DFT results

[rigid-ion Morse (force field)] thortveitite-type Sc2Ge2O7: cell volume per atom = 13 A^3/atom
[PET-OMat-S (machine-learned potential)] chalcopyrite AgInS2 (I-42d), under biaxial strain of -1.5% in the (001) plane: cell volume per atom = 25 A^3/atom; vs observed: unstrained AgInS2 (I-42d): volume = 24.16 Å³/atom (diffraction)